Calculated properties

* Mg4SnO5 (I4): SOGGA V/N 11 Å³ per atom
* CaGe2IrMn (I-4m2): SevenNet-l3i5 (machine-learned potential) (remark: without LO-TO splitting) highest Γ-point phonon frequency 237 cm-1
* CN2Nb2W2 (Imm2): r²SCAN E_form -0.5 eV atom⁻¹
* B4Cu2Mo (Immm): RPA@PBEsol (remark: doubtful: it includes the strain energy of another functional's geometry) E_form 0.1 eV atom⁻¹
* LaO4Sc2 (Cmcm): r²SCAN lattice parameter a 3.218 Å, cell parameter along the b axis 10.46 Å, c 10.58 Å, ρ 5.457 g/cm^3, average distance from each atom to its closest neighbor 2.167 Å
* CClP (I4mm): r2SCAN+D3(BJ) V/N 32 Å³ per atom
* Cs2MnO4Rb (Imm2), up-up-down magnetic order: GGA-PBEsol average distance from each atom to its closest neighbor 2.099 Å
* GePdSe4 (P2/m), +3% biaxial strain parallel to (100): r2SCAN+D3(BJ) V/N 23 Å³ per atom
* AlCuRu2 (P4/mmm): r²SCAN second-order elastic constant C33 313.8 GPa, second-order elastic constant C44 169.4 GPa, ν (Hill average) 0.292, polycrystalline longitudinal elastic wave velocity v_l 6.370 km s⁻¹, v_t (polycrystal) 3.453 km s⁻¹, Θ_D (elastic) 489.1 K
* HfPTi (P-62m): r²SCAN E_form -1.2 eV atom⁻¹
* C4Cr4Mo2NbZr (I4mm): DFT-LDA calculated E_g 0.0 eV
* Fr2HfCl6 (P-3m1): GGA-PBEsol (remark: doubtful) orientationally averaged effective hole mass (harmonic average) 2.894 m0
* Fe4SiGe3 (Cm), spins ferromagnetic: GGA-PBEsol density of states N(E) averaged over approximately E_F ± 0.4 eV 0.773 states/eV per atom, spin polarisation of the electronic states near the Fermi level -32.39 %, highest spin moment of any atom 1.451 Bohr magnetons
* AuCu2In2NiTa2 (P-4m2): GGA-PBEsol V/N 16 Å³ per atom
* SSb2SeTe (C2/m): PET-OMat-S+D3(BJ) (machine-learned potential) bulk modulus B_0 29 GPa
* HfSe8Sn2Zr (P-1): r²SCAN (remark: doubtful: it includes the strain energy of another functional's geometry) E_form -0.9 eV atom⁻¹
* Cd4Pd2GaAl (P-6m2), +1.2% biaxial strain in the (0001) plane: r2SCAN-L calculated E_g 0.0 eV
* AsCs2PSr2 (P4mm): DFT-LDA E_form -1.0 eV atom⁻¹
* Zr2AgNiCu2In2 (P-4m2): r2SCAN+rVV10 E_form -0.3 eV atom⁻¹
* Hf4InBi (Cmmm): PET-MAD-S 1.6 (machine-learned potential) V/N 22 Å³ per atom
* Co2F6Pb (P-31m): r2SCAN+rVV10 (remark: doubtful) orientationally averaged effective hole mass (harmonic average) 3.992 m0
* tetragonal Bi4O12Ti3: LAK calculated E_g 2.2 eV; vs measured: Bi4O12Ti3 (phase not stated): band gap 3.1 eV
* Mg6Ni2Ag (P-3m1): GGA-PBEsol (remark: without LO-TO splitting) highest Γ-point phonon frequency 321 cm-1
* MoPd4Ti (C2/m): GGA-PBEsol average Mo-site bond length (12 nearest neighbors) 2.738 Å
* CdMg7S6Se2 (P3m1): GGA-PBEsol V/N 24 Å³ per atom
* Fe6IrPtTi8 (I4/mmm): GGA-PBEsol E_form -0.5 eV atom⁻¹
* PtTe4Ti (P2/m), at 6 GPa: rev-vdW-DF2 V/N 24 Å³ per atom
* AuIn2 (Pnma), +1.6% biaxial strain in the (100) plane: GGA-PBEsol V/N 22 Å³ per atom; vs measured: unstrained AuIn2 (Fm-3m): volume 22.91 Å³/atom (diffraction)
* anti-CdI2-type CTa2, -1.5% biaxial strain parallel to (11-20): TASK density of states N(E) averaged over approximately E_F ± 0.2 eV 0.215 states/eV per atom
* Pb2SeTe (R-3m): DFT-LDA V/N 30 Å³ per atom
* Ag5MgSr (I-4m2), -1% biaxial strain parallel to (001): AM05 density of states N(E) averaged over approximately E_F ± 0.2 eV 0.398 states/eV per atom
* GeMnSe4 (P2/m), ferromagnetic (100) planes stacked antiferromagnetically: rev-vdW-DF2 V/N 22 Å³ per atom